{"compound": "In3GaSb2Bi2", "space_group": "Cm", "method": "LDA", "E_form [eV per atom]": -0.05}
{"compound": "C15 MgZn2", "space_group": "Fd-3m", "system": "-3% biaxial strain in the (001) plane, other dimensions held", "method": "revPBE", "density of states N(E) averaged over approximately EF ± 0.2 eV [states/eV per atom]": 0.221}
{"compound": "spinel CdIn2O4", "method": "GGA-PBEsol", "E_form [eV per atom]": -1.53}
{"compound": "PdMg3", "space_group": "Pm-3m", "method": "PET-OMat-S (machine-learned potential)", "E_form [eV per atom]": -0.35}
{"compound": "PbSnSeTe", "space_group": "P4/mmm", "system": "-1% uniaxial strain along [110]", "method": "PET-MAD-S 1.6 (machine-learned potential)", "mean atomic volume [A^3/atom]": 31.1}
{"compound": "Hf5Nb3N8", "space_group": "P2/m", "method": "revPBE", "remark": "doubtful: it includes the strain energy of another functional's geometry", "E_form [eV per atom]": -1.51}
{"compound": "MnFe2Ni3", "space_group": "P2/m", "system": "-2.25% biaxial strain in the (001) plane", "method": "r²SCAN", "density of states N(E) averaged over approximately EF ± 0.2 eV [states/eV per atom]": 0.600, "spin polarisation in the vicinity of the Fermi level [%]": -47.22, "maximum atom-resolved spin moment [μB]": 3.349}
{"compound": "ZnTe", "space_group": "P63mc", "system": "at 4 GPa", "method": "GGA-PBEsol", "mean atomic volume [A^3/atom]": 26.1, "experimental value": "ZnTe (F-43m) at ambient pressure: volume = 28.08 Å³/atom (diffraction)"}